Crystal & Space group & Functional & Remark & Formation energy [eV/atom] & experimental value \\
\hline
Mo1 Nb1 O5 & P4/nmm & AM05 & - & -2.34 & - \\
rubidium uranate (Rb₂UO₄) & I4/mmm & PBEsol & - & -2.66 & formation enthalpy -1923 kJ/mol, or -2.847 eV/atom (298.15 K, solution calorimetry) \\
Ga2AlSbSe3 & Cm & SCAN+rVV10 & doubtful: it includes the strain energy of another functional's geometry & -0.53 & - \\
As1 B1 In1 P1 & R3m & BEEF-vdW & - & 0.02 & - \\